formula; symmetry; case; functional; remark; result; experiment
ZrSeTe; P6_3mc; -; rVV10; -; volume 29.0 Å³/atom; -
Zn2LiAu; Fm-3m; -; vdW-DF-cx; -; "density of states within about 0.2 eV of the Fermi level 0.252 states/eV per atom; mean Fermi velocity 12.64 10⁵ m/s; shear modulus (Hill average) 26.12 GPa; Young's modulus (Hill average) 71.63 GPa; elastic constant C11 98.46 GPa; elastic constant C12 89.65 GPa"; -
NbTaN2; P3m1; -; PBE; -; energy of formation -0.78 eV/atom; -
In2PAs; P-4m2; -; PBE; -; volume 28.0 Å³/atom; -
AlGaO3; Cm; -; PBEsol; -; energy of formation -2.44 eV/atom; -
Li3Mn2La; P6/mmm; -; PW91; -; "density of states within about 0.4 eV of the Fermi level 0.751 states/eV per atom; largest spin moment on one atom 3.530 μB"; -
Sn2TiZrS8; -; two-dimensional (2D) nanosheet, +1.5% biaxial strain in its plane; PBE; -; electron affinity 6.32 eV; -
Zn3Cd5Te8; Cm; -; PET-OMAD-S (machine-learned potential); without LO-TO splitting; top optical phonon 183 cm-1; -
Ga3InAs2Sb2; Amm2; -; PBE; -; "shear modulus (Hill average) 28.72 GPa; Young's modulus (Hill average) 71.88 GPa; Poisson's ratio (Hill average) 0.252; Vickers hardness (empirical estimate) 4.336 GPa; longitudinal speed of sound in a polycrystal 4.059 km/s; transverse speed of sound in a polycrystal 2.338 km/s"; -
SnSi3C2Ge2; Cm; +0.5% biaxial strain in the (001) plane; r²SCAN; -; "lattice constant a 11.70 Å; lattice constant b 3.639 Å; lattice constant c 6.317 Å; density 4.660 g/cm³; mean distance to the nearest neighbour 2.062 Å; shortest distance from Si to its first shell of neighbours 1.899 Å"; -
SbNbO4; Pnna; -; r²SCAN; -; volume 13.8 Å³/atom; SbNbO4 (Pna21): volume 13.47 Å³/atom (diffraction)
IrPt3GeSi3; Pm; -; PBEsol; -; density of states within about 0.2 eV of the Fermi level 0.244 states/eV per atom; -
In2CO; R3m; -; SevenNet-l3i5 (machine-learned potential); -; elastic constant C44 38.12 GPa; -
Cs2FBr; R-3m; on the lattice of Cs2FCl; vdW-DF-cx; -; theoretical smallest direct gap 4.929 eV; -
NbCu3Se2S2; Cmm2; +1% biaxial strain in the (001) plane, other dimensions held; r²SCAN; -; mean electron mass 1.10 m_e; -
Hf3Ti2N5; R-3m; -1.6% biaxial strain in the (0001) plane; MACE-MPA-0 (machine-learned potential); -; volume 10.7 Å³/atom; -